Task: estimate the MACE-MPA-0+D3(BJ) (machine-learned potential) result for Cd1 O6 Rb2 S1 Se1 in R-3m (R-3m chemical order, 100% hetero-pairs).
Answer: shear modulus (Hill average) 19.89 GPa, Young's modulus (Hill average) 52.01 GPa, highest zone-centre vibration of the computed cell 859.1 cm⁻¹, energy relative to the R3m order 1.107 meV/atom, Poisson's ratio (Hill average) 0.307 and longitudinal speed of sound in a polycrystal 4.053 km/s

Q: What does PET-OMat-S (machine-learned potential) give for Co8 Ge1 Si7 in Pm?
A: The shear modulus (Hill average) is 82.73 GPa and the Young's modulus (Hill average) is 214.6 GPa.

Q: What does DFT (PBE) give for rock-salt indium(III) nitride?
A: The shear modulus (Hill average) is 95.93 GPa, the Young's modulus (Hill average) is 240.3 GPa, the elastic constant C11 is 254.0 GPa, the elastic constant C12 is 115.5 GPa and the elastic constant C44 is 119.3 GPa.

Task: estimate the PET-OMat-S (machine-learned potential) result for VMoGe4 in Pmc21.
Answer: shear modulus (Hill average) 89.51 GPa, Young's modulus (Hill average) 221.0 GPa, Poisson's ratio (Hill average) 0.234, longitudinal speed of sound in a polycrystal 5.804 km/s, transverse speed of sound in a polycrystal 3.418 km/s and elastic Debye temperature 449.4 K

Q: What does PET-OMAD-S+D3(BJ) (machine-learned potential) give for In1 N2 Sc1 in R-3m?
A: The shear modulus (Hill average) is 114.3 GPa, the Young's modulus (Hill average) is 288.5 GPa, the elastic constant C11 is 391.1 GPa, the elastic constant C12 is 130.6 GPa, the elastic constant C13 is 104.2 GPa and the elastic constant C33 is 358.1 GPa.

Q: What does MACE-MPA-0 (machine-learned potential) give for Hf1 N1 Nb1 O3 in P2_1?
A: The shear modulus (Hill average) is 79.93 GPa, the Young's modulus (Hill average) is 207.5 GPa, the Poisson's ratio (Hill average) is 0.298, the longitudinal speed of sound in a polycrystal is 5.906 km/s, the transverse speed of sound in a polycrystal is 3.169 km/s and the elastic Debye temperature is 465.5 K.

Task: estimate the MACE-MPA-0 (machine-learned potential) result for MnCoSb2As2 in Pm.
Answer: shear modulus (Hill average) 51.40 GPa and Young's modulus (Hill average) 121.9 GPa

Task: estimate the SevenNet-l3i5 (machine-learned potential) result for B2 Si1 W5 in I4/mcm.
Answer: shear modulus (Hill average) 101.0 GPa, Young's modulus (Hill average) 275.2 GPa, elastic constant C11 439.7 GPa, elastic constant C12 255.3 GPa, elastic constant C13 294.6 GPa and elastic constant C33 429.3 GPa

Task: estimate the MACE-MPA-0 (machine-learned potential) result for Gd3 La1 O6 in P3m1.
Answer: shear modulus (Hill average) 25.47 GPa, Young's modulus (Hill average) 71.63 GPa, elastic constant C11 208.5 GPa, elastic constant C12 131.2 GPa, elastic constant C13 87.56 GPa and elastic constant C33 150.4 GPa

Q: What does EAM (force field) give for AgMg in R-3m (remark: doubtful: it relaxed to a cell whose proportions differ from the given one's by over 8%)?
A: The shear modulus (Hill average) is 19.47 GPa, the Young's modulus (Hill average) is 53.06 GPa, the elastic constant C11 is 104.5 GPa, the elastic constant C12 is 53.15 GPa, the elastic constant C13 is 39.50 GPa and the elastic constant C33 is 106.6 GPa.

Task: estimate the PET-MAD-S 1.6 (machine-learned potential) result for Ga1 In1 S3 in P6_3/mmc.
Answer: shear modulus (Hill average) 28.85 GPa, Young's modulus (Hill average) 77.30 GPa, elastic constant C11 113.9 GPa, elastic constant C12 81.57 GPa, elastic constant C13 47.71 GPa and elastic constant C33 141.9 GPa

Task: estimate the revPBE result for As2 Hg1 K4 in R-3m.
Answer: shear modulus (Hill average) 7.52 GPa, Young's modulus (Hill average) 19.79 GPa, elastic constant C11 30.59 GPa, elastic constant C12 12.45 GPa and elastic constant C13 8.61 GPa

Task: estimate the GFN1-xTB (tight binding) result for Al1 Ga1 In6 N8 in Pm.
Answer: shear modulus (Hill average) 31.15 GPa, Young's modulus (Hill average) 82.83 GPa, Poisson's ratio (Hill average) 0.330, Vickers hardness (empirical estimate) 4.704 GPa, longitudinal speed of sound in a polycrystal 4.603 km/s and transverse speed of sound in a polycrystal 2.321 km/s

Q: What does SevenNet-0+D3(BJ) (machine-learned potential) give for Cu1 H12 N2 O6 Si1 in P-1?
A: The shear modulus (Hill average) is 25.74 GPa, the Young's modulus (Hill average) is 65.47 GPa and the Poisson's ratio (Hill average) is 0.272.

Task: estimate the PET-MAD-S 1.6 (machine-learned potential) result for Ti2IrPtSi4 in Pm.
Answer: shear modulus (Hill average) 43.35 GPa, Young's modulus (Hill average) 118.4 GPa, Poisson's ratio (Hill average) 0.366, longitudinal speed of sound in a polycrystal 4.913 km/s, transverse speed of sound in a polycrystal 2.259 km/s and elastic Debye temperature 310.4 K

Task: estimate the optB88-vdW result for trigonal selenium in P3_121 (remark: doubtful: it relaxed to a cell whose proportions differ from the given one's by over 8%).
Answer: shear modulus (Hill average) 17.92 GPa, Young's modulus (Hill average) 45.05 GPa, elastic constant C11 40.40 GPa, elastic constant C12 13.33 GPa and elastic constant C13 29.42 GPa
In the lab, it shows a shear modulus of 9 GPa, a Young's modulus of 23.4 GPa (hexagonal, isotropic average of single-crystal elastic constants, ultrasonics), a C11 of 18.7 GPa (hexagonal, single crystal, 300 K), a C12 of 6.6 GPa (single crystal) and a C13 of 26.2 GPa (hexagonal, single crystal, 300 K).